First-principles data

Calculations on NbRu2CoAl2 (Pmma, #51) with GGA-PBEsol yield a net magnetic moment of 0.01 μB per atom.
Calculations on NpOSe (P4/nmm) with PBEsol+SOC yield a net magnetic moment of 0.89 μB per atom.
Calculations on Fe2PdAl2B2 (Cmmm, #65) (biaxial ε∥ = -1.6%, (001) plane) with HSE yield a net magnetic moment of 0.55 μB per atom.
With LDA (VWN), we obtain for MoNi7 (Fm-3m, #225) a net magnetic moment of 0.00 μB per atom.
With r²SCAN, we obtain for Fe5Ni4Si3 (Imm2, #44) a net magnetic moment of 1.18 μB per atom.
With r²SCAN, we obtain for PuCd3 (Pm-3m, #221) (remark: not the ground state) a net magnetic moment of 0.00 μB per atom.
When unstrained Ni (fcc, Fm-3m) is measured, the saturation moment per atom is 0.61 μB (298 K). Calculations on nickel (Ni) (uniaxial ε_[111] = +1.5%, ε⊥ = 0) with BLYP yield a net magnetic moment of 0.59 μB per atom.
With GAM, we obtain for Ba2LaCoO6 (Fm-3m, #225) (biaxial ε∥ = +2%, (001) plane) (remark: doubtful: this method may have relaxed the cell to another structure than the given one) a net magnetic moment of 0.20 μB per atom.
Calculations on Ni2CoCuIn2 (P3m1) (+3% biaxial strain in the (0001) plane, other dimensions held) with GGA-PBEsol yield a net magnetic moment of 0.15 μB per atom.
Calculations on ZrTiMn2Co2 (P-4m2, #115) with DFT-LDA yield a net magnetic moment of 0.17 μB per atom.
With TM, we obtain for Hf3MoSe6 (R-3, #148) a net magnetic moment of 0.14 μB per atom.
With GGA-PBEsol, we obtain for MgAg2MoSe4 (I-4) (remark: not the ground state) a net magnetic moment of 0.24 μB per atom.
With GGA-PBEsol, we obtain for Mn2C (Pnnm) (+0.8% uniaxial strain along [010]) a net magnetic moment of 1.01 μB per atom.
Calculations on CoRu2Sb (Fm-3m) (+2% biaxial strain in the (111) plane) with rVV10 yield a net magnetic moment of 0.65 μB per atom.
With HSE, we obtain for Y2CoAuO6 (R-3, #148) a net magnetic moment of 0.20 μB per atom.
With PBEsol+SOC, we obtain for IrCo2 (Fd-3m, #227) a net magnetic moment of 1.42 μB per atom.
Calculations on Mo3MnSn2C2 (P3m1) with BEEF-vdW yield a net magnetic moment of 0.25 μB per atom.
Measurements on MnPt3 (Pm-3m) find a net moment of 1.01 μB/atom (give or take 0.08, on a bulk sample). With AM05, we obtain for Cu3Au-type MnPt3 (tetrahedral spin order) a net magnetic moment of 0.00 μB per atom.
Calculations on Ti2WMoCo8 (P3m1, #156) (under +1.8% shear between [0001] and [1-100]) with GGA-PBEsol yield a net magnetic moment of 0.40 μB per atom.
With PBEsol+SOC, we obtain for PuRu3B2 (P6/mmm, #191) a net magnetic moment of 0.62 μB per atom.
Calculations on MnHgTe2 (R-3m, #166) (↑↑↓↓) with DFT-LDA yield a net magnetic moment of 0.00 μB per atom.
Calculations on TiCo6Pt5 (Cmmm, #65) (using the TiCo6Al5 cell parameters) with r²SCAN (remark: doubtful) yield a net magnetic moment of 0.95 μB per atom.
With GGA-PBEsol, we obtain for CrAu4Mg3 (I4/mmm, #139) (remark: not the ground state) a net magnetic moment of 0.49 μB per atom.
With vdW-DF-cx, we obtain for Co6BGa2 (P-62m, #189) a net magnetic moment of 0.65 μB per atom.
With HSE, we obtain for Co5Pt4Ni (Pmmm) a net magnetic moment of 1.28 μB per atom.
Calculations on Sr3NiSb2O9 (P-3m1) with r2SCAN+SOC yield a net magnetic moment of 0.13 μB per atom.
When MnCo2Al (Fm-3m) is measured, the saturation moment per atom is 1 μB. With PBEsol+SOC, we obtain for full-Heusler MnCo2Al a net magnetic moment of 1.01 μB per atom.
With GGA-PBEsol, we obtain for HoSb2O4I (P4/mmm, #123) a net magnetic moment of 0.50 μB per atom.
With MS-B86bl, we obtain for BaVCoP2 (I-4m2) (on the lattice of SrVCoP2) a net magnetic moment of 0.35 μB per atom.
With SCAN, we obtain for Ag2CuF4 (Cmce, #64) (biaxial ε∥ = +0.5%, (001) plane) a net magnetic moment of 0.14 μB per atom.
Calculations on copper sulfate (CuSO4) (I-4, #82) (using the AgSO4 cell parameters) with r²SCAN (remark: doubtful: the cells may be in different spin or electronic states, so their differences needn't come from the stated change) yield a net magnetic moment of 0.17 μB per atom.
With r²SCAN, we obtain for CoPtCuAl3 (Pmm2, #25) a net magnetic moment of 0.32 μB per atom.